At the DFT (PBEsol) level, Fe2Co3Ni3 in P-4m2, No. 115 (biaxial ε∥ = -1.6%, (001) plane) shows a net magnetic moment of 1.5 μB/atom.
According to DFT (PBEsol), a two-dimensional crystal of HfZrTaSe6 (isotropic in-plane strain of +0.75%) has a density of states within about 0.2 eV of the Fermi level of 0.326 states/eV per atom, an energy relative to the unstrained cell of 1.206 meV/atom and a mean in-plane stress, positive in tension of 0.647 N/m.
At the RPBE level, a two-dimensional crystal of GaS shows an electron affinity of 3.7 eV.
According to DFT (PBE), Mn7FeNi8 in Fmmm, No. 69 has a formation energy of 0.0 eV/atom.
According to rev-vdW-DF2, SnMgO2 in P4/nmm, No. 129 has a theoretical band gap of 1.6 eV.
At the DFT-LDA level, a two-dimensional crystal of CdF2 (isotropic in-plane strain of +2%) shows a hole mass (harmonic mean over directions) of 1.627 m_e, an energy relative to the unstrained cell of 4.231 meV/atom and a mean in-plane stress, positive in tension of 1.248 N/m.
According to PBE+D3(BJ), InGaSe2 in P-6m2 has a volume of 27 Å³/atom.
According to DFT (r2SCAN), Mg2ZnO3 in P-3m1, No. 164 (+1% uniaxial deformation along [0001]) has a theoretical band gap of 3.6 eV.
At the DFT (r2SCAN) level, scheelite ThGeO4 (biaxial ε∥ = -1.5%, (001) plane) shows a static dielectric constant of 19.
At the HSE06@PBE level, LiGaNCl in R3m, No. 160 (fixed LiInNCl cell) shows a theoretical band gap of 1.7 eV.
At the MACE-MPA-0 (machine-learned potential) level, wurtzite InAs shows a volume of 30 Å³/atom. In experiments on InAs (F-43m), the volume is 27.79 Å³/atom (diffraction).
According to DFT-LDA, Mo2SeTe3 in P3m1, No. 156 has a hole mass (harmonic mean over directions) of 1.762 m_e.